CdCO3 (space group Pnma), on the lattice of SrCO3 by rSCAN => electron effective mass m* 0.57 m_0
PbGeCSi (space group P3m1), at 1.5 GPa by rev-vdW-DF2 => DOS within ~0.4 eV of EF 0.206 states/eV per atom
NbAs (space group I4_1md, #109) by SevenNet-0 (machine-learned potential) => average volume per atom 18.0 Å³ per atom; vs expt.: volume 17.39 Å³/atom (diffraction)
NaMgAs (space group P4/nmm, #129), (001) in-plane biaxial strain of -1.5% by PBE0 => calculated energy band gap 2.49 eV
ordered SnSe1.5Te0.5, two-dimensional (2D) nanosheet, using the Pt2Se3Te cell parameters by PBE+D3(BJ) (remark: doubtful) => work function φ 5.03 eV
Lu2MnS4 thiospinel, +1% axial strain in the [110] direction by PBEsol => mass per unit volume 5.687 g/cm³, mean NN distance 2.469 angstrom, shortest S–neighbor distance in the first coordination shell 2.396 angstrom, longest center-to-vertex distance in the S coordination polyhedron 2.654 angstrom, strain averaged over the two transverse directions -0.335 %; vs expt.: unstrained Lu2MnS4 (spinel, Fd-3m): density 5.44 g/cm³
ZrGeSi2O8 (space group C2/m), +2.4% biaxial strain in the (001) plane, other dimensions held by GLLB-SC => hole effective mass mh* harmonically averaged over directions 1.796 m_0
ordered ZnTe0.25Se0.75 (space group P-43m, #215) by PET-OMat-S+D3(BJ) (machine-learned potential) => polycrystalline longitudinal sound velocity 4.141 km s⁻¹, polycrystalline shear wave velocity 2.190 km s⁻¹, θD from elastic constants 252.6 K
cementite-type Pd3P, +0.8% axial strain in the [010] direction by PET-OMAD-S (machine-learned potential) => energy relative to the unstrained structure 0.420 meV per atom, σ (uniaxial, tension positive) 1.148 GPa
ordered Hf0.5Ti0.5S2 (space group P2_1/m, #11) by r2SCAN => average distance from the S site to its first coordination shell 2.547 angstrom
ordered Ca0.5Sr0.5HfO3 (space group Pmm2, #25) by r2SCAN => electron effective mass m* 0.66 m_0
BiSbS3, sheet by WC (remark: doubtful) => conduction band minimum below the vacuum level 5.66 eV